We ran GGA-PBEsol on SrCaVO4 [I4mm] and found that its mean atomic volume is 12.3 Å^3/atom.
When rhombohedral CrNbCSi [No. 160] is calculated with AM05, the magnetization M is 0.10 μ_B/atom.
When KMgNiO6I [P312] (+3.6% biaxial strain in the (0001) plane, other dimensions held) is calculated with r²SCAN, the magnetization M is 0.20 μ_B/atom.
Experiment gives SiO2 (amorphous) an electron mass of 0.5 m_e (film, tunnelling effective mass, thermally grown thin oxide, Fowler-Nordheim tunnelling). We ran GGA-PBEsol on alpha-cristobalite silicon dioxide [No. 92] (+2.4% uniaxial strain along [100]) and found that its electron band mass is 0.55 m_0.
We ran GGA-PBE on Fe3Co3Ga2C [P4mm] (-0.5% biaxial strain in the (001) plane) and found that its DOS within ~0.2 eV of E_F is 0.683 states/eV per atom, its spin polarization P close to the Fermi level is -59.95 % and its maximum atom-resolved spin moment is 2.445 μB.
We ran GGA-PBEsol on VNbO4 [Cmmm] (-1% uniaxial strain along [100]) and found that its longest Nb–X distance (X = first-shell neighbor) is 2.006 Å and its average Poisson strain is 0.202 %.
We ran GLLB-SC on monoclinic ordered Sn₀.₂₅Ge₀.₇₅S₀.₅Se₀.₅ [No. 6] and found that its hole conductivity effective mass (directional harmonic mean) is 0.424 m_0.
We ran GGA-PBE on rhombohedral PbZnSeTe [No. 160] and found that its ρ is 6.711 g cm⁻³, its avg. NN distance r_NN is 2.780 Å, its length of lattice vector a is 4.291 Å and its mean bond length between the Zn site and its 6 nearest neighbours is 3.000 Å.
We ran r2SCAN+rVV10 on rhombohedral YIn₃O₆ [No. 146] and found that its electron band mass is 0.28 m_0.
When cubic SrNaIn₂ [No. 225] is calculated with PET-OMat-S (machine-learned potential), the mean atomic volume is 30.3 Å^3/atom.
We ran r2SCAN+D3(BJ)-ATM on Ga2AlPAs2 [P3m1] and found that its heat of formation is -0.52 eV per atom.
We ran LDA (VWN) on cubic sodium tetrathiotantalate [No. 217] and found that its electron band mass is 1.16 m_0.
When cubic Ru₂NiAl [No. 225] (at 6 GPa) is calculated with GGA-PBEsol, the DOS within ~0.2 eV of E_F is 1.098 states/eV per atom and the mean carrier speed at the Fermi energy is 2.838 10⁵ m/s.
When orthorhombic HfTi₂VO₈ [No. 47] is calculated with GGA-PBE, the mean atomic volume is 11.1 Å^3/atom.
In the lab, SiC (P63mc) shows a formation enthalpy of -65.2 kJ/mol (6H, 298 K). When 6H-carborundum [No. 186] (started as P63mc) is calculated with PBE+D3 (remark: doubtful: it includes the strain energy of another functional's geometry), the heat of formation is -0.37 eV per atom.
When Al3O4 [Imma] (at 6 GPa) is calculated with r²SCAN, the calculated band-gap energy is 0.00 eV.
We ran HSE03 on tetragonal K₂TaSbO₆ [No. 123] and found that its calculated direct gap E_g,dir is 2.344 eV.
Experiment gives unstrained HfO2 (monoclinic, P21/c) a smallest direct gap of 5.61 eV (powder, 300 K, diffuse reflectance). When anatase hafnium dioxide [No. 141] (-3% biaxial strain in the (001) plane) is calculated with PBE0@PBE, the calculated direct gap E_g,dir is 7.618 eV.
When tetragonal CsSnI₂Br [No. 123] (+0.8% biaxial strain in the (001) plane) is calculated with DFT-LDA, the half-trace of the in-plane stress tensor (compression negative) is 0.444 GPa.
We ran GGA-PBE on orthorhombic CoPt₂Ni [No. 65] (remark: not the ground state) and found that its DOS within ~0.4 eV of E_F is 1.491 states/eV per atom and its maximum atom-resolved spin moment is 1.920 μB.
When cubic Fe₂Ni [No. 227] is calculated with MEAM (force field), the mean atomic volume is 12.2 Å^3/atom.
When tetragonal ScCu₂PS₂ [No. 139] (on the lattice of YCu2PS2) is calculated with GGA-PBEsol, the avg. NN distance r_NN is 2.462 Å and the mean bond length between the Sc site and its 6 nearest neighbours is 2.712 Å.
We ran GGA-PBE on TiPtNi2Si4 [Pm] (-0.8% biaxial strain in the (001) plane) and found that its mean atomic volume is 13.9 Å^3/atom.
When SnGe2SeTe2 [P3m1] (+1.5% biaxial strain in the (0001) plane) is calculated with GGA-PBEsol, the calculated direct gap E_g,dir is 0.308 eV.